Computed values

MACE-MPA-0 (machine-learned potential) run on Ba2MnZnO2SeS (P3m1) finished: elastic constant C44 = 25.07 GPa, Poisson's ratio (Hill) = 0.302, longitudinal wave velocity of the polycrystalline aggregate = 4.155 km/s, polycrystalline transverse sound velocity = 2.212 km/s, θD from elastic constants = 256.3 K
PET-OMat-S (machine-learned potential) run on TiB (titanium monoboride) (I41/amd) finished: elastic constant C44 = 172.5 GPa, Poisson's ratio (Hill) = 0.169, longitudinal wave velocity of the polycrystalline aggregate = 9.521 km/s, polycrystalline transverse sound velocity = 6.008 km/s, θD from elastic constants = 895.4 K; vs experiment: TiB (Pnma): Debye temperature = 662 K (calorimetric, traces of TiB2, low-temperature specific heat)
MACE-MPA-0 (machine-learned potential) run on Co5PbGe (P4/mmm) finished: elastic constant C44 = 26.86 GPa, Poisson's ratio (Hill) = 0.440, longitudinal wave velocity of the polycrystalline aggregate = 4.226 km/s, polycrystalline transverse sound velocity = 1.381 km/s, θD from elastic constants = 195.2 K
PET-MAD-S 1.6 (machine-learned potential) run on Nb3Ru4In (R-3m) finished: elastic constant C44 = 20.48 GPa, Poisson's ratio (Hill) = 0.429, longitudinal wave velocity of the polycrystalline aggregate = 4.605 km/s, polycrystalline transverse sound velocity = 1.621 km/s, θD from elastic constants = 217.1 K
HSE06 run on Mo2Ag2CoAl3 (P4mm) (remark: doubtful) finished: elastic constant C44 = 59.02 GPa, Poisson's ratio (Hill) = 0.297
MACE-MPA-0 (machine-learned potential) run on Ti2TaFe (P4/mmm) finished: elastic constant C44 = 69.73 GPa, Poisson's ratio (Hill) = 0.386, longitudinal wave velocity of the polycrystalline aggregate = 4.796 km/s, polycrystalline transverse sound velocity = 2.070 km/s, θD from elastic constants = 280.6 K
MACE-MPA-0 (machine-learned potential) run on BaMnZnF6 (P312) finished: elastic constant C44 = 26.23 GPa, Poisson's ratio (Hill) = 0.342, longitudinal wave velocity of the polycrystalline aggregate = 4.478 km/s, polycrystalline transverse sound velocity = 2.196 km/s, θD from elastic constants = 285.7 K
PET-MAD-S 1.6+D3(BJ) (machine-learned potential) run on RaSrSTe (R3m), on the lattice of BaSrSTe finished: elastic constant C44 = 34.98 GPa, Poisson's ratio (Hill) = 0.324, longitudinal wave velocity of the polycrystalline aggregate = 3.604 km/s, polycrystalline transverse sound velocity = 1.841 km/s, θD from elastic constants = 188.9 K
SevenNet-0 (machine-learned potential) run on HfZr5N6 (P-62m), lattice fixed to that of HfZr5O6 finished: elastic constant C44 = 66.12 GPa, Poisson's ratio (Hill) = 0.364, longitudinal wave velocity of the polycrystalline aggregate = 6.058 km/s, polycrystalline transverse sound velocity = 2.802 km/s, θD from elastic constants = 402.8 K
PET-OMat-S (machine-learned potential) run on Sc4PtNi2Ga (R-3m) finished: elastic constant C44 = 30.00 GPa, Poisson's ratio (Hill) = 0.347, longitudinal wave velocity of the polycrystalline aggregate = 4.766 km/s, polycrystalline transverse sound velocity = 2.305 km/s, θD from elastic constants = 298.7 K
SevenNet-0 (machine-learned potential) run on Y4Si2SeS (R3m) finished: elastic constant C44 = 38.91 GPa, Poisson's ratio (Hill) = 0.333, longitudinal wave velocity of the polycrystalline aggregate = 4.489 km/s, polycrystalline transverse sound velocity = 2.248 km/s, θD from elastic constants = 259.6 K
EAM (force field) run on Ti3TaCo4 (R-3m) finished: elastic constant C44 = 30.13 GPa, Poisson's ratio (Hill) = 0.405, longitudinal wave velocity of the polycrystalline aggregate = 4.648 km/s, polycrystalline transverse sound velocity = 1.856 km/s, θD from elastic constants = 258.9 K
LDA run on CdHg4Te5 (I-4) finished: elastic constant C44 = 23.96 GPa, Poisson's ratio (Hill) = 0.367, longitudinal wave velocity of the polycrystalline aggregate = 3.142 km/s, polycrystalline transverse sound velocity = 1.441 km/s, θD from elastic constants = 151.3 K
SevenNet-l3i5 (machine-learned potential) run on CoCu3Ni4 (P4/mmm) finished: elastic constant C44 = 90.88 GPa, Poisson's ratio (Hill) = 0.327, longitudinal wave velocity of the polycrystalline aggregate = 5.346 km/s, polycrystalline transverse sound velocity = 2.712 km/s, θD from elastic constants = 405.2 K
PET-MAD-S 1.6 (machine-learned potential) run on HgSe (mercury(II) selenide) (R3m), lattice fixed to that of CdSe finished: elastic constant C44 = 9.11 GPa, Poisson's ratio (Hill) = 0.403, longitudinal wave velocity of the polycrystalline aggregate = 2.930 km/s, polycrystalline transverse sound velocity = 1.182 km/s, θD from elastic constants = 129.9 K; vs experiment: unstrained HgSe (F-43m): Poisson's ratio = 0.361 (isotropic average of measured elastic constants); unstrained HgSe (sphalerite, F-43m): Debye temperature = 153 K (0 K)
GFN1-xTB (tight binding) run on 4H-elemental silicon (P63/mmc) finished: elastic constant C44 = 37.92 GPa, Poisson's ratio (Hill) = 0.270, calculated Vickers hardness (empirical relation) = 6.873 GPa, longitudinal wave velocity of the polycrystalline aggregate = 8.248 km/s, polycrystalline transverse sound velocity = 4.633 km/s, θD from elastic constants = 547.9 K; vs experiment: Si (Fd-3m): Poisson's ratio = 0.22 (298 K), longitudinal speed of sound = 8.43 km/s (approximate), transverse speed of sound = 5.5 km/s, Debye temperature = 630 K (approximate, rounded value); Si (cubic, Fd-3m): Knoop hardness = 1150 kgf/mm² (298 K)
PET-MAD-S 1.6 (machine-learned potential) run on Pd9AgBi2 (P4/mmm) finished: elastic constant C44 = 54.41 GPa, Poisson's ratio (Hill) = 0.356, longitudinal wave velocity of the polycrystalline aggregate = 3.973 km/s, polycrystalline transverse sound velocity = 1.876 km/s, θD from elastic constants = 245.9 K
SevenNet-0 (machine-learned potential) run on MoCo2Pt (P4/mmm) finished: elastic constant C44 = 64.29 GPa, Poisson's ratio (Hill) = 0.381, longitudinal wave velocity of the polycrystalline aggregate = 4.900 km/s, polycrystalline transverse sound velocity = 2.145 km/s, θD from elastic constants = 307.4 K
SevenNet-0 (machine-learned potential) run on Sr2FePtO6 (R-3) finished: elastic constant C44 = 55.30 GPa, Poisson's ratio (Hill) = 0.348, longitudinal wave velocity of the polycrystalline aggregate = 5.582 km/s, polycrystalline transverse sound velocity = 2.696 km/s, θD from elastic constants = 388.1 K
LDA run on BaCaF2 (R-3m) finished: elastic constant C44 = 21.39 GPa, Poisson's ratio (Hill) = 0.342, longitudinal wave velocity of the polycrystalline aggregate = 4.776 km/s, polycrystalline transverse sound velocity = 2.340 km/s, θD from elastic constants = 271.1 K
MACE-MPA-0 (machine-learned potential) run on PbHfN2O8 (P-3) finished: elastic constant C44 = 26.81 GPa, Poisson's ratio (Hill) = 0.275, longitudinal wave velocity of the polycrystalline aggregate = 4.175 km/s, polycrystalline transverse sound velocity = 2.327 km/s, θD from elastic constants = 334.8 K
GFN1-xTB (tight binding) run on CdPb4Te5 (I4/mmm) finished: elastic constant C44 = 10.81 GPa, Poisson's ratio (Hill) = 0.319
MACE-MPA-0 (machine-learned potential) run on HfMnIr2Co2Al2 (P-4m2) finished: elastic constant C44 = 120.2 GPa, Poisson's ratio (Hill) = 0.326, longitudinal wave velocity of the polycrystalline aggregate = 5.031 km/s, polycrystalline transverse sound velocity = 2.557 km/s, θD from elastic constants = 355.2 K
PBEsol run on WPt5 (P4/mmm) finished: elastic constant C44 = 95.63 GPa, Poisson's ratio (Hill) = 0.353, longitudinal wave velocity of the polycrystalline aggregate = 4.441 km/s, polycrystalline transverse sound velocity = 2.117 km/s, θD from elastic constants = 287.1 K
SevenNet-0 (machine-learned potential) run on BaSrSbI (R3m) finished: elastic constant C44 = 12.21 GPa, Poisson's ratio (Hill) = 0.314, longitudinal wave velocity of the polycrystalline aggregate = 3.259 km/s, polycrystalline transverse sound velocity = 1.698 km/s, θD from elastic constants = 160.8 K
PET-OMat-S (machine-learned potential) run on CoAl5 (P4/mmm) finished: elastic constant C44 = 17.92 GPa, Poisson's ratio (Hill) = 0.351, longitudinal wave velocity of the polycrystalline aggregate = 6.100 km/s, polycrystalline transverse sound velocity = 2.920 km/s, θD from elastic constants = 397.8 K
PET-OMat-S (machine-learned potential) run on In4Al3P6As (R3m) finished: elastic constant C44 = 31.14 GPa, Poisson's ratio (Hill) = 0.270, calculated Vickers hardness (empirical relation) = 5.373 GPa, longitudinal wave velocity of the polycrystalline aggregate = 5.374 km/s, polycrystalline transverse sound velocity = 3.019 km/s, θD from elastic constants = 345.1 K
MACE-MPA-0 (machine-learned potential) run on TiWSi4 (P4/nmm) finished: elastic constant C44 = 134.1 GPa, Poisson's ratio (Hill) = 0.227, longitudinal wave velocity of the polycrystalline aggregate = 7.140 km/s, polycrystalline transverse sound velocity = 4.244 km/s, θD from elastic constants = 585.7 K
PET-OMat-S (machine-learned potential) run on In7NAs6 (R3m) finished: elastic constant C44 = 22.52 GPa, Poisson's ratio (Hill) = 0.299, calculated Vickers hardness (empirical relation) = 3.642 GPa, longitudinal wave velocity of the polycrystalline aggregate = 3.932 km/s, polycrystalline transverse sound velocity = 2.106 km/s, θD from elastic constants = 231.6 K
PBEsol run on rock-salt zinc monosulfide (Fm-3m) finished: elastic constant C44 = 54.31 GPa, Poisson's ratio (Hill) = 0.282, longitudinal wave velocity of the polycrystalline aggregate = 5.759 km/s, polycrystalline transverse sound velocity = 3.173 km/s, θD from elastic constants = 419.9 K; vs experiment: ZnS (F-43m): Poisson's ratio = 0.28 (Cleartran grade), longitudinal speed of sound = 5.398 km/s (295 K, Voigt-Reuss-Hill average of measured elastic constants), transverse speed of sound = 2.776 km/s (295 K, Voigt-Reuss-Hill average of measured elastic constants); ZnS (zinc blende, F-43m): Debye temperature = 329 K (from elastic constants)
MACE-MPA-0 (machine-learned potential) run on Co2Pt2Ni3Al7 (P4/mmm) finished: elastic constant C44 = 103.5 GPa, Poisson's ratio (Hill) = 0.344, longitudinal wave velocity of the polycrystalline aggregate = 5.757 km/s, polycrystalline transverse sound velocity = 2.805 km/s, θD from elastic constants = 403.2 K
PET-OMat-S (machine-learned potential) run on Ti3Te2Se (R32) finished: elastic constant C44 = 87.56 GPa, Poisson's ratio (Hill) = 0.227, longitudinal wave velocity of the polycrystalline aggregate = 5.262 km/s, polycrystalline transverse sound velocity = 3.128 km/s, θD from elastic constants = 379.3 K